DFT results

In experiments on LaNi2P2 (I4/mmm), the volume is 15.47 Å³/atom (diffraction). Within PET-OMAD-S (machine-learned potential), LaNi$_2$P$_2$ in I4/mmm, tetragonal is found to have a volume of 14.9 A^3/atom.

ScInAlN$_3$ in P3m1, trigonal (+3% [0001] uniaxial strain) was studied in DFT (PBE), where its E$_{strained}$ − E$_{unstrained}$ equals 11.93 meV/atom and its longitudinal stress in uniaxial tension (+) or compression (−) equals 11.51 GPa.